Computed values

Calculations on MnFe7 [Fm-3m] with SevenNet-l3i5 (machine-learned potential) yield a bulk modulus of 113 GPa.

With DFT (r2SCAN), we obtain for triclinic PbSnCu8Pt6 [P-1] a cell length a of 4.679 Å, a cell length b of 7.189 Å, a c-axis lattice parameter of 7.274 Å, a crystallographic density D_x of 14.51 g/cm^3, a mean nearest-neighbour (NN) spacing of 2.628 Å and a d_min(Pt–first shell) of 2.574 Å.

Calculations on tetragonal Pd6LaSb [P4/mmm] with MACE-MPA-0 (machine-learned potential) yield a bulk modulus of 130 GPa.

With DFT (PBEsol), we obtain for tetragonal RhFe4 [I4/m] (remark: doubtful) a MAE per atom (> 0 for easy axis) of 0.056 meV atom⁻¹.

In experiments on SnNi2Lu (Fm-3m), the volume is 15.97 Å³/atom (diffraction). Calculations on Heusler SnNi2Lu with DFT (LDA) yield a volume per atom of 15.1 Å³/atom.

With DFT (PBEsol), we obtain for Ti4CoS8 [C2/m] an electronic DOS in a window of about ±0.4 eV centered on the Fermi energy of 0.438 states/eV per atom, a near-E_F spin polarization of -4.22 % and a largest single-site spin moment (m_max) of 0.574 μ_B.

Experiment gives Ni3Fe (Pm-3m) a saturation moment per atom of 1.2 μB (Cu3Au type, ordered, approximate). Calculations on L12 Ni3Fe [Pm-3m] with DFT (LDA) yield a magnetic moment per atom of 1.17 μB per atom.

With DFT (PBEsol), we obtain for V6RuCo [Pm-3] (+1% uniaxial strain along [001], other dimensions held) an electronic DOS in a window of about ±0.2 eV centered on the Fermi energy of 0.884 states/eV per atom, an E(ε) − E(0) of 1.513 meV atom⁻¹ and a σ_uniaxial (tensile > 0) of 4.119 GPa.